Calculated properties

| Crystal | Symmetry | System | Functional | Remark | Result | measured |
|---|---|---|---|---|---|---|
| Sc2W | #147 | - | DFT (r2SCAN) | the magnetic order is undecided | maximum local moment m_max 0.49 μB; magnetization 0.01 T; Fermi-level spin polarization magnitude 3 %; FM stabilisation energy against the most favourable competing order 0.0 meV per magnetic atom | - |
| Al9Fe6Ge | #99 | - | DFT (r2SCAN) | - | cell volume per atom 12.5 Å³/atom | - |
| Si3As5 | C2/m | no spin | r²SCAN+rVV10 | - | cell volume per atom 24.5 Å³/atom | - |
| Cr2GeO6 | P42/mnm | bands: r2scan, kelvin: 600 | r²SCAN+DMFT on the frontier bands at 600 K, paramagnetic | - | persistent on-site moment m_loc with the frontier bands treated in DMFT 2 μB | - |
| B3Co3Mn2V | #51 | double counting: fixed, bands: r2scan, kelvin: 600 | r²SCAN+DMFT at 600 K with a fixed double counting | - | relative DMFT spectral weight of the magnetic ions at the poorer gap edge (taken as 0 for no gap or a gap set by a wide band) 0.00 % | - |
| CuGeMn | #216 | - | DFT (r2SCAN) | - | modulus of rigidity (G) 42 GPa; E-modulus 112 GPa | - |
| Ru3Si | #51 | - | DFT (r2SCAN) | - | cell volume per atom 13.0 Å³/atom | - |
| AgF4Tl | #166 | - | HSEsol | - | formation energy from the elements -1.61 eV atom⁻¹ | - |
| As2Se5Si | #5 | - | r²SCAN+rVV10 | - | cell volume per atom 32.0 Å³/atom | - |
| I6MoV | #84 | - | r²SCAN+U+rVV10 | - | formation energy from the elements -0.49 eV atom⁻¹ | - |
| Ba2PF | C2/c | - | DFT (r2SCAN) | - | net spin moment 0.00 μB/atom | - |
| MnV4 | #87 | - | DFT (r2SCAN) | the magnetic order is undecided | net spin moment 0.17 μB/atom | - |
| Ni3O4 | C2/m | - | r²SCAN+U | - | maximum local moment m_max 1.68 μB; magnetization 0.00 T; Fermi-level spin polarization magnitude 100 %; FM stabilisation energy against the most favourable competing order -48 meV per magnetic atom | - |
| AuFeS4Sr2 | #36 | - | DFT (r2SCAN) | - | formation energy from the elements -1.35 eV atom⁻¹ | - |
| FeGa | Pm-3m | - | the learned potential PET-OMATPES, at its own relaxed structure and not DFT's | - | equilibrium volume predicted by a machine-learned interatomic potential 12.62 Å³/atom; formation energy from a machine learning potential at its own optimized geometries 0.092 eV atom⁻¹; formation energy with respect to competing phases, with relaxations and energies from the same ML interatomic potential 212 meV per atom | FeGa (R-3m): volume = 13.33 Å³/atom (diffraction) |
| SrNdCo3 | Cmc21 | - | DFT (r2SCAN) | 4f moments left out | net spin moment 0.00 μB/atom | - |